Simulation summary

Within SCAN, Ti2AlC MAX phase is found to have a DOS near EF (about ±0.2 eV) of 0.320 states/eV per atom.
K1 O2 Rb3 [No. 115] was studied in r²SCAN (remark: without LO-TO splitting), where its top zone-centre optical mode equals 293 1/cm.
Measurements on unstrained HfO2 (monoclinic, P21/c) find a smallest direct gap of 5.61 eV (powder, 300 K, diffuse reflectance). monoclinic HfO2 (+1% uniaxial strain along [001]) was studied in PBEsol, where its calculated smallest valence-to-conduction band gap at the same k-point equals 4.031 eV.
Ge1 O4 Sr2 [No. 11] (at 6 GPa) was studied in PBEsol (remark: without LO-TO splitting), where its top zone-centre optical mode equals 757 1/cm.
B1 Ni4 P1 [No. 123] was studied in PBEsol (remark: without LO-TO splitting), where its top zone-centre optical mode equals 523 1/cm.
Within LDA, C1 In2 O1 [No. 166] is found to have an average volume per atom of 14 Å³ per atom.
Within HSE06, Cu2 In1 Pd4 Sn1 [No. 65] is found to have a DOS near EF (about ±0.4 eV) of 0.262 states/eV per atom, a VRH shear modulus G of 50.32 GPa, a modulus of elasticity (Hill average) of 135.6 GPa, a maximum phonon frequency at Γ (simulation cell) of 206.3 1/cm, a formation energy referenced to the I4/mmm phases of Pd2CuIn and Pd2CuSn of -5.778 meV atom⁻¹ and a polycrystalline Poisson's ratio ν (Hill average) of 0.347.
BaRhZn2 [R3m] (on the lattice of BaRhCu2) was studied in r²SCAN, where its mean nearest-neighbour distance equals 2.656 Å and its average distance from the Zn site to its 6 nearest neighbors equals 2.553 Å.
luzonite-type InGa3N4 was studied in r²SCAN, where its vL (polycrystal) equals 6.881 km/s, its transverse sound velocity vt of the polycrystalline aggregate equals 3.808 km/s and its Debye temperature derived from elastic moduli equals 545.5 K.
Within PBEsol, Cd1 K1 Li1 O2 [No. 156] is found to have a Debye temperature derived from elastic moduli of 372.8 K.
Within HSE06, Ag2 Al3 Sr1 [No. 191] is found to have a DOS near EF (about ±0.2 eV) of 0.252 states/eV per atom.
Within HSE06, Cd1 Mg4 Se4 Te1 [No. 44] is found to have an average volume per atom of 28 Å³ per atom.
Within DD-RSH-CAM, Al1 In3 S6 [No. 8] (at 4 GPa) is found to have a calculated band gap Eg of 1.7 eV.
Ti2PdTe3Se3 [R3] was studied in LDA (remark: doubtful: it includes the strain energy of another functional's geometry), where its enthalpy of formation equals -0.7 eV atom⁻¹.
As measured, unstrained BaO (Fm-3m) has a highest zone-centre phonon of 146 cm⁻¹ (infrared TO mode). Within rigid-ion Morse (force field), rock-salt BaO [No. 225] (+1% biaxial strain in the (001) plane, other dimensions held) (remark: without LO-TO splitting) is found to have a top zone-centre optical mode of 275 1/cm.
Al3 Au1 Ge2 Y3 [No. 189] was studied in HSE06, where its enthalpy of formation equals -0.8 eV atom⁻¹.